Calculations on YCuTe2 [P3m1] (+2.4% biaxial strain in the (10-10) plane) with PET-MAD-S 1.6+D3(BJ) (machine-learned potential) (remark: without LO-TO splitting) yield a maximum zone-center phonon frequency (no LO-TO splitting) of 188 cm-1.

With PBE, we obtain for Hg2SSe [P3m1] (remark: without LO-TO splitting) a maximum zone-center phonon frequency (no LO-TO splitting) of 226 cm-1.

Calculations on a two-dimensional crystal of TlGaSSe with PBE (remark: without LO-TO splitting) yield a maximum zone-center phonon frequency (no LO-TO splitting) of 256 cm-1.

With RPBE, we obtain for TaNbC2 [P4/mmm] (remark: without LO-TO splitting) a maximum zone-center phonon frequency (no LO-TO splitting) of 589 cm-1.

With PBEsol, we obtain for SrSi2 [P4132] (-4.5% biaxial strain in the (111) plane) (remark: without LO-TO splitting) a maximum zone-center phonon frequency (no LO-TO splitting) of 475 cm-1.

Calculations on CuCNS [P63mc] with PET-MAD-S 1.6 (machine-learned potential) (remark: without LO-TO splitting) yield a maximum zone-center phonon frequency (no LO-TO splitting) of 2005 cm-1. Measurements on CuCNS (3-layer polytype, R3m) find a highest zone-centre phonon of 2173 cm⁻¹ (powder, Raman).

With PET-OMat-S+D3(BJ) (machine-learned potential), we obtain for Al8Te2Se3S3 [Cm] (remark: without LO-TO splitting) a maximum zone-center phonon frequency (no LO-TO splitting) of 456 cm-1.

With PET-OMAD-S (machine-learned potential), we obtain for Li4SrSe2Br2 [P4/mmm] (remark: without LO-TO splitting) a maximum zone-center phonon frequency (no LO-TO splitting) of 459 cm-1.

Calculations on Pb2SeTe [R-3m] ((0001) in-plane biaxial strain of +1%, no out-of-plane cell relaxation) with r²SCAN (remark: without LO-TO splitting) yield a maximum zone-center phonon frequency (no LO-TO splitting) of 121 cm-1.

Calculations on a two-dimensional crystal of BN with PET-OMat-S (machine-learned potential) (remark: without LO-TO splitting) yield a maximum zone-center phonon frequency (no LO-TO splitting) of 1338 cm-1.

With SevenNet-0 (machine-learned potential), we obtain for LaScAl2O6 [P4/mmm] (remark: without LO-TO splitting) a maximum zone-center phonon frequency (no LO-TO splitting) of 905 cm-1.

With MACE-MPA-0 (machine-learned potential), we obtain for rutile SnO2 [P42/mnm] (remark: without LO-TO splitting) a maximum zone-center phonon frequency (no LO-TO splitting) of 706 cm-1. Measurements on it find a highest zone-centre phonon of 776 cm⁻¹ (rutile, single crystal, B2g, Raman).

Calculations on LaNi2Ge2 [I4/mmm] (uniaxial [001] strain of +1%) with LDA (remark: without LO-TO splitting) yield a maximum zone-center phonon frequency (no LO-TO splitting) of 249 cm-1.

With PET-OMat-S (machine-learned potential), we obtain for CoCu2Ga [P4mm] (remark: without LO-TO splitting) a maximum zone-center phonon frequency (no LO-TO splitting) of 239 cm-1.

Calculations on B2PN [P-4m2] with r²SCAN (remark: without LO-TO splitting) yield a maximum zone-center phonon frequency (no LO-TO splitting) of 921 cm-1.

Calculations on BaSrF4 [P4/nmm] with PBEsol (remark: without LO-TO splitting) yield a maximum zone-center phonon frequency (no LO-TO splitting) of 353 cm-1.